Calculated properties

LaScH6 (R-3m) was studied in GGA-PBE, where its formation enthalpy equals -0.45 eV per atom.
Ni3Cu (Pmmm) was studied in AM05, where its net magnetic moment μ equals 0.36 μB/atom.
Ir3Cu5 (Cmm2) was studied in PET-OMat-S (machine-learned potential), where its formation enthalpy equals 0.10 eV per atom.
Within PET-MAD-S 1.6 (machine-learned potential), ordered Nb0.5Ta0.5Si (P4/mmm) is found to have a C44 of 20.56 GPa, a Poisson's ratio (Voigt–Reuss–Hill average) of 0.333, a polycrystalline longitudinal sound velocity of 5.276 km s⁻¹, a polycrystalline shear wave velocity of 2.639 km s⁻¹ and a Debye characteristic temperature from elastic data of 344.8 K.
ordered PbSe0.6Te0.4 (C2/m) (ε_biax = -1.6% in the (0001) plane) was studied in GGA-PBEsol (remark: doubtful: the gap is so narrow that the bands may be crossed or inverted), where its calculated bandgap equals 0.10 eV.
Within HSE06@PBE, Ga2AlSb3 (C2221) is found to have a calculated direct gap E_g,dir of 1.067 eV.
Within GGA-PBEsol, cubic perovskite lead metastannate is found to have an electron effective mass of 0.24 m0.
Within GLLB-SC, ordered Cd0.75Zn0.25Te (P3m1) is found to have an electron effective mass of 0.10 m0.
Lu6AuCd (Pm-3) (at 2 GPa) was studied in r²SCAN, where its calculated bandgap equals 0.00 eV.
Within AM05, HfSnO4 (P4/mmm) (external pressure of 12 GPa) is found to have a calculated bandgap of 0.97 eV.
Within LAK, monoclinic germanium phosphide (remark: doubtful: it includes the strain energy of another functional's geometry) is found to have a formation enthalpy of 0.01 eV per atom. In the lab, it shows a formation enthalpy of -24.37 kJ/mol, or -0.1263 eV/atom (298 K, dissociation pressure).
Within GGA-PBE, MnFePtPd (P4mm) (remark: not the ground state) is found to have a DOS within ~0.2 eV of E_F of 1.134 states/eV per atom, an avg. Fermi velocity v_F of 2.435 10⁵ m/s, a spin polarization ratio near the Fermi energy of -74.87 % and a maximum atom-resolved spin moment of 3.839 Bohr magnetons.
ordered In0.5GaAl0.5O3 (R3) (under uniaxial strain of +1% in the [0001] direction) was studied in GGA-PBEsol, where its calculated direct gap E_g,dir equals 2.402 eV.
Within DFT-LDA, lanthanum hexaboride (Pm-3m) (remark: without LO-TO splitting) is found to have a maximum zone-center phonon frequency (no LO-TO splitting) of 1291 cm-1. In experiments on it, the highest zone-centre phonon is 1262 cm⁻¹ (single crystal, A1g mode, highest of the Raman-active modes, Raman scattering).
Fe5Pt2Ni3 (P4/mmm) was studied in PET-OMat-S (machine-learned potential), where its mean atomic volume equals 12.2 Å^3/atom.
Within r²SCAN, ordered Ga0.5Al0.5As0.5Sb0.5 (R3m) (ε_biax = +3% in the (0001) plane) is found to have a calculated bandgap of 0.66 eV.
Mn2Co4SiSb (R-3m) was studied in rVV10, where its net magnetic moment μ equals 1.37 μB/atom.
nickel (Fm-3m) was studied in GGA-PBE, where its Debye characteristic temperature from elastic data equals 492.5 K. In the lab, it shows a Debye temperature of 450 K (face-centered cubic, calorimetric, low-temperature specific heat).
Within GGA-PBE, ordered Si0.5Ge0.5 (R-3m) (ε_biax = +2% in the (10-10) plane) is found to have a total energy per atom referenced to zero strain of 9.057 meV per atom and a mean in-plane stress σ_∥ (positive = tensile) of 3.188 GPa.
Within GGA-PBEsol, ordered BaTi0.5Zr0.5O3 (P4/mmm) (under uniaxial strain of +1% in the [100] direction) is found to have an electron effective mass of 0.60 m0.
Within GW (G₀W₀@PBE), magnesium oxide (Fm-3m) (+4.5% (111) biaxial strain, out-of-plane dimension fixed) is found to have a calculated direct gap E_g,dir of 5.933 eV. In experiments on unstrained MgO (rocksalt, Fm-3m), the band gap is 7.77 eV (300 K).
Within GGA-PBE, Sc2BSi2 (I4/mmm) is found to have a mean atomic volume of 18.3 Å^3/atom.
Al2NP (P3m1) was studied in HSE, where its calculated direct gap E_g,dir equals 0.182 eV.
Within GGA-PBE, GeAl2HfO6 (P4/mmm) is found to have a C13 of 118.5 GPa, a C33 of 342.4 GPa, a C44 of 111.7 GPa, a Poisson's ratio (Voigt–Reuss–Hill average) of 0.255, a polycrystalline longitudinal sound velocity of 7.303 km s⁻¹ and a polycrystalline shear wave velocity of 4.190 km s⁻¹.